Ba₂Pb (Pnma, orthorhombic) | HSE06 | calculated direct gap Eg^dir 0.38 eV | density 5.86 g/cm3 | energy relative to the most stable decomposition products -81 meV/atom
KLiO (Cmce, orthorhombic) | HSE06 | calculated direct gap Eg^dir 4.13 eV
Br₂ClInTl₂ (P3̄m1, trigonal) | HSE06 | calculated direct gap Eg^dir 2.03 eV
Ag₂As₃Li₇ (I4̄m2, tetragonal) | HSE06 | calculated direct gap Eg^dir 1.12 eV | density 4.49 g/cm3 | energy relative to the most stable decomposition products 26 meV/atom
FO₆P₂Y (Imma, orthorhombic) | r²SCAN | calculated direct gap Eg^dir 6.68 eV
CsInS₄Si (P4/nbm, tetragonal) | HSE06 | calculated direct gap Eg^dir 4.05 eV
BMg₂N₃Zn (Pmmm, orthorhombic) | HSE06 | calculated direct gap Eg^dir 2.38 eV
tolovkite (IrSSb) | HSE06 | calculated direct gap Eg^dir 2.32 eV
SeO2 (P42/mbc) | HSE06 | calculated direct gap Eg^dir 5.43 eV
montroydite (HgO) (Pnma) | HSE06 | calculated direct gap Eg^dir 2.96 eV
BrIn (Cmcm, orthorhombic) | HSE06+D3 | calculated direct gap Eg^dir 1.61 eV | density 5.27 g/cm3 [experimental value: smallest direct gap 2.33 eV (2 K, polarised reflection), density 4.96 g/cm³ (orthorhombic)]
Ra2BiAcO6 (Fm-3m) | HSE06 | calculated direct gap Eg^dir 3.96 eV
Cs₄H₄Pt (I4/mmm, tetragonal) | r²SCAN | calculated direct gap Eg^dir 1.75 eV
BrKPb₂Se₂ (I4/mmm, tetragonal) | HSE06 | calculated direct gap Eg^dir 1.63 eV
ordered RbZnAs₀.₅P₀.₅ (P6̄m2, hexagonal) | HSE06 | calculated direct gap Eg^dir 1.12 eV
In₂Se₄Zn (P2₁/m, monoclinic) | HSE06+D3 | calculated direct gap Eg^dir 1.83 eV | density 5.69 g/cm3 | energy relative to the most stable decomposition products 17 meV/atom [experimental value: In2Se4Zn (alloy, I-42m): smallest direct gap 1.82 eV; In2Se4Zn (defect chalcopyrite, I-4): density 5.44 g/cm³]